Formula  Space group  Case  Theory  Remark  Result  experiment
MnB2O4  C2, #5  -  r2SCAN+U  -  largest atomic moment 4.19 μB; magnetisation 0.00 T; lead of parallel spins over the best other order -15.7 meV per magnetic atom  -
EuCd2Sb2  P-3m1, #164  -  r2SCAN  -  density 6.89 g/cm³; energy above competing phases -57 meV/atom; cohesive energy 2.52 eV/atom; states at Fermi level 0.06 per eV per atom  -
monoclinic ZrO2  -  -  r2SCAN  -  magnetic moment 0.00 μB per atom  -
Sr2CaNbN3  Cmcm, #63  -  r2SCAN  -  formation energy -1.09 eV per atom  -
Sc3In3Sn4  Amm2, #38  -  r2SCAN  -  magnetic moment 0.00 μB per atom  -
ReO(PO4)  P-1, #2  -  r2SCAN  -  bulk modulus 77 GPa  -
Bi2ScU3Te3  P63/mcm  -  r2SCAN+rVV10  -  magnetic moment 1.07 μB per atom  -
NaLiCoN  Amm2, #38  -  r2SCAN  -  volume 15.2 Å³ per atom  -
Cs5AuSe3  Cccm  -  r2SCAN+rVV10  -  density 4.49 g/cm³; cohesive energy 2.85 eV/atom  -
Na2MgThO4  P2/m, #10  -  r2SCAN  -  volume 13.6 Å³ per atom  -
orthorhombic HCl  -  -  r2SCAN+rVV10  -  magnetic moment 0.00 μB per atom  -
Ta2TeSe2S  P3m1, #156  -  rev-vdW-DF2  -  volume 22.6 Å³ per atom  -
TmCo2Ir2B4  P42, #77  -  PBE  4f moments left out  magnetic moment 0.00 μB per atom  -
LuZnSn  P63/mmc, #194  -  r2SCAN  -  shear modulus 47 GPa; Young's modulus 116 GPa  -
FeF4  P1  -  r2SCAN+U  -  formation energy -2.04 eV per atom  -
MnNi3Be4  P4/mmm  -  r2SCAN+rVV10  -  density 6.13 g/cm³; energy above competing phases 38 meV/atom; cohesive energy 4.57 eV/atom; states at Fermi level 0.31 per eV per atom  -
Cr2MoO6  P312, #149  -  PBE  -  density 5.36 g/cm³; energy above competing phases 74 meV/atom; cohesive energy 5.60 eV/atom  -
LiMnTe2  Pc, #7  -  r2SCAN  -  density 4.76 g/cm³; energy above competing phases 181 meV/atom; cohesive energy 2.90 eV/atom; states at Fermi level 0.26 per eV per atom  -
DyMg3  Fm-3m, #225  -  PBE  -  volume 24.5 Å³ per atom  volume 24.27 Å³/atom (diffraction)
CoNbO4  C2/m, #12  -  r2SCAN+U  -  volume 11.8 Å³ per atom  volume 11.76 Å³/atom (diffraction)
Np3Si4  Cmmm  -  r2SCAN  -  largest atomic moment 3.71 μB; size of the spin polarisation at Fermi level 12 %  -
AgPb2SbTe4  P4/mmm  -  HSE06 with spin-orbit coupling  -  narrowing of HSE06's band gap by spin-orbit coupling 0.00 eV  -
MoMn2FeAs2  P-4m2, #115  double counting: fixed, kelvin: 600  PBEsol+DMFT at 600 K with a fixed double counting  -  magnetic ions' share of the states at the poorer edge of the gap by DMFT, taken as 0 if there is no gap or a wide band sets it 0.0 %  -
K2Ag2SiTe4  P2/c, #13  -  r2SCAN+rVV10  -  magnetic moment 0.00 μB per atom  -